Simulation summary

## TaNbCo10 (space group C2/m)
SevenNet-l3i5 (machine-learned potential) results
cell volume per atom: 12 A^3/atom

## 1T-TiS₂, +1.12% shear strain between [11-20] and [1-100]
r²SCAN+D3(BJ) results
mean NN distance: 2.410 angstrom
shortest bond length from Ti to its first coordination sphere: 2.410 angstrom
maximum first-shell bond length around titanium: 2.420 angstrom

## hexagonal MgTi₅ intermetallic (space group P-6m2)
PET-MAD-S 1.6 (machine-learned potential) results
E_f: 0.1 eV/atom

## Ca2AlIn3O8 (space group Pm)
DFT-PBEsol results
hole effective mass (harmonic mean over directions): 2.154 m_0
Voigt–Reuss–Hill shear modulus: 42.24 GPa
isotropic Young's modulus in the Voigt–Reuss–Hill (VRH) scheme: 113.7 GPa
Γ-point frequency of the computational cell's topmost phonon branch: 661.6 1/cm
Poisson's ratio (Hill): 0.346
speed of sound (longitudinal, polycrystalline): 5.827 km/s

## trigonal Nb₂CuCS₂ (space group P3m1), -1% biaxial strain in the (11-20) plane
DFT-r2SCAN results
a-axis lattice constant: 3.343 angstrom
c-axis length: 8.914 angstrom
theoretical density: 6.209 g/cc
mean NN distance: 2.210 angstrom
shortest bond length from Cu to its first coordination sphere: 2.162 angstrom
maximum first-shell bond length around copper: 2.287 angstrom

## rhombohedral magnesium zinc sulfide (MgZn₆S₇) (space group R3m)
DFT-PBEsol results
cell volume per atom: 20 A^3/atom

## orthorhombic Zn₅Se₄Te (space group Imm2)
DFT-r2SCAN results
Debye temperature from elastic constants: 268.4 K

## tetragonal Zr₃C₂N (space group I4/mmm)
DFT-HSE06 results
remark: without LO-TO splitting
maximum zone-center phonon frequency (no LO-TO splitting): 617 1/cm

## orthorhombic B₄P₃N (space group Imm2), +3% biaxial strain in the (010) plane
DFT-HSE06 results
calculated direct gap E_g,dir: 1.209 eV

## trigonal SnSi₃Ge₄ (space group P3m1), at 1.5 GPa
CHGNet 0.3.0 (machine-learned potential) results
lowest zone-centre optic mode frequency (negative when imaginary): 29.82 1/cm

## trigonal magnesium cadmium mercury telluride (Mg₃Cd₂HgTe₆) (space group P3m1)
DFT-PBEsol results
Debye temperature from elastic constants: 159.6 K

## orthorhombic magnesium vanadium oxide (MgVO₃) (space group Cmcm), -3% uniaxial strain along [001], other dimensions held
DFT-HSE06 results
remark: without LO-TO splitting
maximum zone-center phonon frequency (no LO-TO splitting): 1037 1/cm

## TiAgAl (space group Immm)
EAM (force field) results
remark: without LO-TO splitting
maximum zone-center phonon frequency (no LO-TO splitting): 284 1/cm

## tetragonal calcium lead telluride (Ca₄PbTe₅) (space group I4/mmm)
DFT-PBEsol results
average electron effective mass: 0.15 m_0

## triclinic Al₃Ga₅C₂O₈ (space group P1)
DFT-r2SCAN results
average electron effective mass: 0.34 m_0

## rock-salt LiBr (space group Fm-3m)
DFT (LDA) results
Poisson's ratio (Hill): 0.231
speed of sound (longitudinal, polycrystalline): 4.038 km/s
polycrystalline transverse sound velocity: 2.390 km/s
Debye temperature from elastic constants: 296.9 K
observed: Poisson's ratio 0.267 (single crystal, 300 K), longitudinal speed of sound 3.624 km/s (rock salt, 295 K, Hill average of single-crystal elastic constants, ultrasonic pulse), transverse speed of sound 2.059 km/s (rock salt, 300 K, Hill average of single-crystal elastic constants, ultrasonic pulse), Debye temperature 246.8 K (rock salt, from elastic constants)